{"formula": "TiMoRu3Co3", "sg": "P-4m2, No. 115", "xc": "r2SCAN meta-GGA", "lattice constant a [Å]": 3.729, "lattice constant c [Å]": 7.276, "density [g/cm³]": 10.24, "mean distance to the nearest neighbour [Å]": 2.589}
{"formula": "MgCd3Se2S2", "sg": "Cmm2", "xc": "MACE-MPA-0 (machine-learned potential)", "formation energy [eV/atom]": -0.81}
{"formula": "Na3AgBr3I", "sg": "Pm-3m", "xc": "SG4", "volume [Å³/atom]": 26.7}
{"formula": "GeSi5", "sg": "I-4m2, No. 119", "case": "-2.4% uniaxial strain along [001]", "xc": "PBEsol on HSE06 bands with spin–orbit coupling", "remark": "doubtful", "electron mobility at 300 K (mean over directions) [cm²/(V s)]": 1992, "electron mobility at 300 K (along the stress) [cm²/(V s)]": 396.2, "electron mobility at 300 K (across the stress, on average) [cm²/(V s)]": 2790, "hole mobility at 300 K (mean over directions) [cm²/(V s)]": 6758, "hole mobility at 300 K (along the stress) [cm²/(V s)]": 6773, "hole mobility at 300 K (across the stress, on average) [cm²/(V s)]": 6751}
{"formula": "Mg2CdZnSe4", "sg": "P-42m, No. 111", "xc": "r2SCAN meta-GGA", "formation energy [eV/atom]": -1.12}
{"formula": "Ir6SiGe", "sg": "I-42m, No. 121", "xc": "PET-MAD-S 1.6 (machine-learned potential)", "bulk modulus [GPa]": 262}
{"formula": "BaAuAlGe2", "sg": "I4mm, No. 107", "xc": "OFR2", "volume [Å³/atom]": 22.2}
{"formula": "TiRuAl2", "sg": "F-43m, No. 216", "case": "-1.2% biaxial strain in the (001) plane", "xc": "TASK", "computed smallest direct gap [eV]": 0.867}
{"formula": "GaAuBi2", "sg": "R3m, No. 160", "xc": "HSE06 hybrid DFT", "density of states within about 0.2 eV of the Fermi level [states/eV per atom]": 0.422, "mean Fermi velocity [10⁵ m/s]": 6.796}
{"formula": "Hg3ZnS2Se2", "sg": "Cmm2, No. 35", "xc": "TASK", "computed smallest direct gap [eV]": 0.661}
{"formula": "Cu2ZnSnS4", "sg": "I-4, No. 82", "case": "-1.5% uniaxial strain along [001]", "xc": "r2SCAN meta-GGA", "lowest optical phonon at the zone centre (negative if imaginary) [cm⁻¹]": 76.28, "mean lattice thermal conductivity at 300 K [W/(m K)]": 9.671, "lattice thermal conductivity across the c axis at 300 K [W/(m K)]": 9.573, "lattice thermal conductivity along the c axis at 300 K [W/(m K)]": 9.866, "mean lattice thermal conductivity at 300 K with a single isotope of each element [W/(m K)]": 9.782, "experiment": "unstrained Cu2ZnSnS4 (I-4): thermal conductivity = 4.72 W/(m K) (300 K), thermal conductivity = 5.1 W/(m K) (single crystal, 295 K, 3-omega method)"}
{"formula": "RbMgBi", "sg": "P4/nmm, No. 129", "case": "-1.5% biaxial strain in the (110) plane", "xc": "mBEEF", "energy relative to the unstrained cell [meV/atom]": 2.441, "mean in-plane stress, positive in tension [GPa]": -0.695}
{"formula": "CuAuCdGeTe4", "sg": "I-4, No. 82", "xc": "DFT (PBEsol)", "computed band gap [eV]": 0.00}
{"formula": "ZrAlC", "sg": "P4/nmm", "xc": "TM", "volume [Å³/atom]": 14.0}
{"formula": "Ni2B", "sg": "I4/mcm, No. 140", "case": "+1.2% uniaxial strain along [001]", "xc": "WC", "density of states within about 0.2 eV of the Fermi level [states/eV per atom]": 0.595}
{"formula": "Zn2Ge2PAs3", "sg": "C2, No. 5", "xc": "DFT (PBEsol)", "formation energy [eV/atom]": -0.15}